ordered Cd0.5Zn0.5Te (space group P-4m2) / r2SCAN (remark: without LO-TO splitting) / highest zone-center phonon: 168 cm-1
In3Al2NSb4 (space group R3m) / PBE (remark: without LO-TO splitting) / highest zone-center phonon: 483 cm-1
rhombohedral barium titanium oxide (space group R3m) / PBE (remark: without LO-TO splitting) / highest zone-center phonon: 553 cm-1 [experimental value: highest zone-centre phonon = 522 cm⁻¹ (single crystal, Raman scattering)]
C11b tungsten silicide / PBEsol (remark: without LO-TO splitting) / highest zone-center phonon: 445 cm-1 [experimental value: WSi2 (I4/mmm): highest zone-centre phonon = 450 cm⁻¹ (film, Raman scattering)]
magnesium wolframate (space group I41/amd) / MACE-MPA-0 (machine-learned potential) (remark: without LO-TO splitting) / highest zone-center phonon: 949 cm-1 [experimental value: MgWO4 (wolframite, P2/c): highest zone-centre phonon = 916.8 cm⁻¹ (single crystal, Raman scattering)]
rutile ruthenium oxide / r2SCAN (remark: without LO-TO splitting) / highest zone-center phonon: 712 cm-1 [experimental value: highest zone-centre phonon = 716 cm⁻¹ (rutile, single crystal, B2g, highest of Raman-active modes only, Raman scattering)]
chromium sesquiselenide (space group R-3), on the lattice of Cr2S3 / LDA (remark: without LO-TO splitting) / highest zone-center phonon: 331 cm-1
InB2N2P (space group Imm2) / PET-OMAD-S (machine-learned potential) (remark: without LO-TO splitting) / highest zone-center phonon: 1216 cm-1